First-principles data

Sr5Pt2Ag (space group I4/mcm, tetragonal) was studied in r²SCAN, where its mean atoms-in-molecules (AIM) basin volume for Sr equals 24.2 Å³, its mean atoms-in-molecules (AIM) basin volume for Pt equals 39.7 Å³ and its mean atoms-in-molecules (AIM) basin volume for Ag equals 56.7 Å³.
TiV2W (space group F-43m, cubic) was studied in r²SCAN, where its ε_2 at 0.5 eV excluding the intraband (Drude) term equals 75, its ε_2 at 0.75 eV excluding the intraband (Drude) term equals 61, its ε_2 at 1 eV excluding the intraband (Drude) term equals 61, its ε_2 at 1.25 eV excluding the intraband (Drude) term equals 37, its ε_2 at 1.5 eV excluding the intraband (Drude) term equals 23 and its ε_2 at 2 eV excluding the intraband (Drude) term equals 23.
As measured, CdTe (F-43m) has a pressure slope of the gap of 80 meV/GPa (direct) and a bulk modulus of 42.4 GPa. CdTe (space group P63/m) was studied in r2SCAN+rVV10, where its band-gap shift per unit pressure equals 133 meV/GPa, its calculated volume deformation potential of the band gap a_V equals -3.89 eV, its calculated slope of the minimum direct gap vs. ln(V/V_0) equals -3.89 eV and its hydrostatic bulk modulus equals 29.3 GPa.
Within r²SCAN, ordered LaAgGe0.5Si0.5 (space group P3m1, trigonal) is found to have an Ag–Ge nearest-neighbor distance of 2.62 Å, an Ag–Si nearest-neighbor distance of 2.62 Å, a La–Ge nearest-neighbor distance of 3.19 Å and a La–Si nearest-neighbor distance of 3.19 Å.
Within r²SCAN, PuZnPN (space group R-3m, rhombohedral) is found to have a real dielectric function ε_1(633 nm) of 4.9 and an ε_2 at 633 nm of 7.5.
Y2Pd2In (space group Immm, orthorhombic) was studied in r²SCAN, where its real dielectric function ε_1(633 nm) equals -5.6 and its ε_2 at 633 nm equals 13.
Within r²SCAN, Ag2SnF7 (space group C2/c, monoclinic) is found to have an effective density of states in the valence band at 300 K of 4.3e+20 cm⁻³, an energy separation to the next valence band of the same spin of 0.00 eV and an energy offset to the valence-band maximum of the other spin channel of 0.23 eV.
ordered CsI0.6Br0.4 (space group C2/m, monoclinic) was studied in r2SCAN+rVV10, where its Cs–Br nearest-neighbor distance equals 3.64 Å and its Cs–I nearest-neighbor distance equals 3.79 Å.
Within r²SCAN, Gd2Pd2O5 (space group P42/m) is found to have an electron DOS mass m_de of 1.6 m_e, an effective density of states for electrons at T = 300 K of 4.9e+19 cm⁻³, an energy of the next same-spin conduction band above the lowest conduction band of 0.97 eV, an effective mass of a hole (m*_h) of 3.8 m_e, a hole density-of-states effective mass of 5.1 m_e and an effective density of states in the valence band at 300 K of 2.9e+20 cm⁻³.
Within r2SCAN+rVV10, C2H4N8O2Rb2 (space group P21/c) is found to have an energy spacing of the two uppermost valence bands of 0.00 eV.
PSe2 (space group C2/m, monoclinic) was studied in r2SCAN+rVV10 shifted to the HSE06 gap, where its n_∞ equals 4.19, its electronic part of the relative permittivity (ε_el) equals 17.6, its refractive index n (λ = 589 nm) equals 4.87, its static electronic birefringence equals 1.715, its birefringence at 589 nm equals 2.337 and its optical absorption edge at 1 μm⁻¹ (direct transitions only) equals 1.11 eV.
NbV3Cr4 (space group P4/mmm, tetragonal) was studied in r²SCAN, where its V–Cr nearest-neighbor distance equals 2.57 Å and its Nb–Cr nearest-neighbor distance equals 2.63 Å.
C13H13N3O4 (space group P21, monoclinic) was studied in r2SCAN+rVV10, where its formation energy relative to the convex hull equals 274 meV per atom, its cohesive energy of the solid equals 4.95 eV/atom and its crystal density equals 1.54 g cm⁻³.
Sc3TiZn4 (space group P4/mmm, tetragonal) was studied in r²SCAN, where its mean Bader effective charge Q_B of Sc equals 1.44 e, its mean Bader effective charge Q_B of Ti equals 1.03 e and its mean Bader effective charge Q_B of Zn equals -1.34 e.
Within r²SCAN, Ti2Pt9Sb (space group P4/mmm, tetragonal) is found to have a CIE 1976 lightness of 82, an a* (CIELAB colour) of -2, a b* (CIELAB color) of -3 and a C* of 3.
PdAg2Au4 (space group Cmmm, orthorhombic) was studied in r²SCAN, where its unscreened free-carrier plasma energy ħω_p equals 7.46 eV, its smallest principal value of unscreened ħω_p equals 7.02 eV, its −Re(ε)/Im(ε) at a wavelength of 633 nm equals 1.1, its solar absorptance at zero transmittance equals 26 %, its visible light transmission (VLT) through a 10 nm film equals 38 % and its width of the hyperbolic region equals 0.00 eV.
Y2Pd4CuAs3 (space group P-4m2, tetragonal) was studied in r²SCAN, where its zz component of the Y electric-field-gradient tensor in its principal axis system equals -2.02 ×10²¹ V/m², its quadrupole asymmetry parameter for yttrium equals 0.50, its zz component of the Cu electric-field-gradient tensor in its principal axis system equals 1.74 ×10²¹ V/m², its quadrupole asymmetry parameter for copper equals 0.00, its magnitude of e²qQ/h at the Cu site equals 9.27 MHz and its highest NQR transition frequency for Cu equals 4.63 MHz.
Ba(SCN)2 (space group C2/c, monoclinic) was studied in r²SCAN, where its electron effective mass in a direction tilted 5 degrees from the a axis equals 1.3 m_e, its electron effective mass along the b axis equals 3.1 m_e and its conduction-band effective mass at 5° from the normal to the (001) plane equals 3.5 m_e.
Hf2ZrBi (space group P21/m, monoclinic) was studied in r²SCAN, where its Hf 5d electron count per atom (filled states) equals 3.1, its barycentre of the filled part of the Hf 5d band referenced to the Fermi energy equals -1.79 eV, its Zr 4d electron count per atom (filled states) equals 3.1, its barycentre of the filled part of the Zr 4d band referenced to the Fermi energy equals -1.87 eV, its Bi 6s electron count per atom (filled states) equals 1.6 and its barycentre of the filled part of the Bi 6s band referenced to the Fermi energy equals -11.97 eV.
Au3Sn2Ge2 (space group C2/m) was studied in r²SCAN, where its bulk resistivity times mean free path along the axis where the product is largest equals 18.0 ×10⁻¹⁶ Ω m².
PbBiPuO6 (space group P-31c, trigonal) was studied in r²SCAN, where its electron effective mass in the ab plane equals 15 m_e and its electron mass parallel to the c-axis equals 31 m_e.
Within r²SCAN, Zr3Ni4 (space group R-3) is found to have a mean Bader effective charge Q_B of Zr of 1.51 e and a mean Bader effective charge Q_B of Ni of -1.13 e.
K2NaGdF6 (space group Fm-3m, cubic) was studied in r²SCAN, where its volume per atom equals 17.1 A^3/atom.
RuIr (space group Pmmn, orthorhombic) was studied in r²SCAN, where its Ru 4d electron count per atom (filled states) equals 7.2, its barycentre of the filled part of the Ru 4d band referenced to the Fermi energy equals -3.44 eV, its Ir 5d electron count per atom (filled states) equals 7.8 and its barycentre of the filled part of the Ir 5d band referenced to the Fermi energy equals -4.21 eV.
Rb2SrGeCl6 (space group P21/c) was studied in r2SCAN+rVV10 shifted to the HSE06 gap, where its optical absorption edge at 1 μm⁻¹ (direct transitions only) equals 4.87 eV, its calculated energy difference ΔE (absorption onset minus band gap) equals 0.08 eV, its optical absorption edge at 10 μm⁻¹ (direct transitions only) equals 4.99 eV, its absorption coefficient at 589 nm from direct transitions equals 0.00 per μm and its ideal solar cell efficiency η (thickness L = 0.5 μm, direct absorption) equals 0.0 %.
Within r²SCAN, Na2CrTi2S6 (space group C2/m, monoclinic) is found to have a formation energy from the elements of -1.47 eV/atom.
Within r²SCAN, Cs2KGdF6 (space group I4/m, tetragonal) is found to have a depth of the other spin channel's band edge below the valence band maximum of 0.86 eV and an energy of the other spin channel's band edge above the conduction band minimum of 0.22 eV.
Ba3Ca2Au4Zn2 (space group P-3m1, trigonal) was studied in r²SCAN, where its shear modulus equals 11.3 GPa, its elastic modulus equals 30.6 GPa, its Poisson's ratio equals 0.36, its crystal density equals 7.02 g cm⁻³, its hydrostatic bulk modulus equals 35.5 GPa and its elastic anisotropy index Aᵁ equals 0.50.
melilite-type Y2Be2SiO7 was studied in r²SCAN, where its elastic stiffness constant C11 equals 320 GPa, its elastic stiffness constant C12 equals 124 GPa, its elastic stiffness constant C13 equals 92.9 GPa, its elastic stiffness constant C33 equals 297 GPa, its elastic stiffness constant C44 equals 83.0 GPa and its elastic stiffness constant C66 equals 113 GPa.
Within r²SCAN, Zr4AlC2Se (space group P-6m2, hexagonal) is found to have a Zr–C nearest-neighbor distance of 2.32 Å, a Zr–Se nearest-neighbor distance of 2.78 Å and a Zr–Al nearest-neighbor distance of 3.06 Å.
Within r²SCAN, ScTaNb4 (space group P-1, triclinic) (remark: metallic, and in good metals electrons carry most of the heat) is found to have a bulk modulus divided by modulus of rigidity of 4.23, a longitudinal wave velocity of 4.59 km s⁻¹, a transverse acoustic velocity of 1.95 km s⁻¹, an average speed of sound of 2.20 km s⁻¹, a Debye temperature (Θ_D) of 247 K and a minimum lattice thermal conductivity κ_min of 0.67 W/m-K.
CSO3ClF3 (space group P21/c, monoclinic) was studied in r2SCAN+rVV10, where its C 2p electron count per atom (filled states) equals 1.2, its C 2p-band center vs. VBM (occupied states) equals -8.21 eV, its S 3p electron count per atom (filled states) equals 1.5, its S 3p-band center vs. VBM (occupied states) equals -6.10 eV, its Cl 3p electron count per atom (filled states) equals 5.1 and its Cl 3p-band center vs. VBM (occupied states) equals -1.34 eV.